| crystal | space group | case | method | remark | computed band gap [eV] | experimental value |
|---|---|---|---|---|---|---|
| AuLa2Si2 | No. 12 | - | HSE06 | - | 0.00 | - |
| CsTl4I5 | Immm | (001) surface, 12.5 Å film | HSE06 | - | 3.34 | - |
| ZrSe2 | No. 186 | 2D sheet, 3-layer slab | LDA (VWN) | - | 0.29 | ZrSe2 (P-3m1): band gap 1.1 eV (film, doped, 1 layer, 300 K, ARPES) |
| ordered Sr0.5Ca0.5BiO3 | No. 146 | - | r2SCAN | doubtful: this method may have relaxed the cell to another structure than the given one | 0.85 | - |
| ZnAg2La(11-20) surface | No. 166 | d_slab = 9.1 Å | HSE06 | - | 0.00 | - |
| Ruddlesden-Popper Fe2Sr3O6(101) surface | - | d_slab = 7.5 Å | HSE06 | not the ground state | 2.13 | - |
| Mo2TaTi2(0001) surface | No. 166 | d_slab = 13.9 Å | HSE06 | - | 0.00 | - |
| Pd5V | No. 65 | - | PBEsol | - | 0.00 | - |